First-principles data

| compound | space group | case | expt. | functional | remark | result |
|---|---|---|---|---|---|---|
| trigonal La3Rh9B2Ge | P-3m1, No. 164 | - | - | r2SCAN meta-GGA | - | formation energy from the elements -0.69 eV/atom |
| Ba2CaGa2P4 | C2/m | - | - | TASK | doubtful | harmonic average of the effective mass of holes over crystal directions 0.897 m₀ |
| orthorhombic NbCrMo | Imma, No. 74 | - | - | r2SCAN meta-GGA | - | average distance from Mo to its 6 nearest neighbors 2.555 Å |
| hexagonal ZnTe | P6422, No. 181 | Ge at the Zn position, sublattice concentration 1/12 | - | r2SCAN meta-GGA | - | ΔE_sub 1.49 eV |
| tetragonal LaRhNiSnSb | P4/nmm, No. 129 | - | - | AM05 | - | electronic density of states near the Fermi level (within about 0.4 eV) 0.606 states/eV per atom |
| cubic ScZr3O | Pm-3m, No. 221 | - | - | r2SCAN meta-GGA | - | Poisson's ratio (Voigt–Reuss–Hill average) 0.276; polycrystalline longitudinal elastic wave velocity vl 5.885 km/s; aggregate shear-wave velocity VS 3.275 km/s; ΘD (elastic) 407.8 K |
| Ruddlesden-Popper Sr2TiO4 | I4/mmm | Br substituting for O (next to 1 Ti), 1 in 20 | undoped Sr2TiO4 (I4/mmm): band gap 3.5 eV (powder, UV-Vis against BaSO4) | HSE06 hybrid DFT | - | calculated maximum bandgap in the neighbourhood of the Fermi energy 3.330 eV; calculated HOMO-LUMO energy gap ΔEHL 0.000 eV |
| monoclinic Ni7Al3 | C2/m, No. 12 | (010) face, 3.6-Å-thick slab | - | GGA-PBEsol | - | γ_surf 2.39 J/m² |
| Ba2ThCu2S5 | C2/m | (010) surface, 8.1 Å film | - | N12 | - | electron affinity χ 2.66 eV |
| monoclinic HfNbNiSi2 | C2/m, No. 12 | (010) face, 5.7-Å-thick slab | - | r2SCAN+rVV10 | - | electronic density of states near the Fermi level (within about 0.2 eV) 0.789 states/eV per atom |
| trigonal SnSi3C2Ge2 | P3m1, No. 156 | neutral Si-site vacancy (site 6 of 6), 48-atom cell, μi = μi(pure element) | - | rev-vdW-DF2 | doubtful: it includes the strain energy of another functional's geometry | ΔEf 1.01 eV |
| monoclinic Mg7Zn2Al2 | C2/m, No. 12 | (010) face, 8.2-Å-thick slab | - | r2SCAN meta-GGA | doubtful | electronic density of states near the Fermi level (within about 0.2 eV) 0.390 states/eV per atom |
| YCu3Al2 | Cmmm | Zr substituting for Y, 1 in 6 | - | r2SCAN meta-GGA | - | unit cell dimension a 5.222 Å; unit-cell parameter b 8.692 Å; unit cell dimension c 4.090 Å; ⟨d⟩ from the doped site to its 18 NNs 3.138 Å; relative change in volume per atom -1.226 % |
| hexagonal Ag2Sn | P-62m, No. 189 | Cd at the Ag position (13-fold site), sublattice concentration 1/18 | - | GGA-PBEsol | - | electronic density of states near the Fermi level (within about 0.4 eV) 0.315 states/eV per atom |
| tetragonal LaRhGe | I41md, No. 109 | - | - | HSE06 hybrid DFT | - | calculated band gap Eg 0.00 eV |
| Zr4S5SeTe2 | Pm | - | - | rVV10 | - | volume 26.1 Å³/atom |
| B2 CoAl | Pm-3m | Mn substituting for Al, 6.25% Mn | - | r2SCAN meta-GGA | - | electronic density of states near the Fermi level (within about 0.4 eV) 0.370 states/eV per atom; spin polarisation near the Fermi level 48.27 %; total magnetic moment per cell 6.373 μB; largest on-site spin moment 3.462 μB |
| rhombohedral PbBi2S4 | R-3m, No. 166 | atomically thin sheet, 1-layer | - | vdW-DF-cx | - | ionization potential (IP) 6.44 eV |
| tetragonal CdPbS2 | P4/mmm, No. 123 | - | - | DFT-LDA | - | electronic density of states near the Fermi level (within about 0.4 eV) 0.162 states/eV per atom |
| CaMn2NP | - | (100) film, about 7 Å thick (on the ordered crystal's own axes) | - | r2SCAN meta-GGA | - | calculated band gap Eg 0.00 eV |
| HgZnS2 | - | (11-20) film, about 8 Å thick (on the ordered crystal's own axes) | - | r2SCAN meta-GGA | - | electron affinity χ 4.31 eV |
| cubic MnCo7 | Fm-3m, No. 225 | - | - | GGA-PBEsol | - | unit cell dimension a 6.937 Å |
| A15 Nb3Au | - | - | - | GGA-PBEsol | - | electronic density of states near the Fermi level (within about 0.4 eV) 1.161 states/eV per atom |
| keatite (SiO2) | - | As at the Si position (site 1 of 2), sublattice concentration 1/12 | - | r2SCAN meta-GGA | - | ΔE_sub 6.86 eV |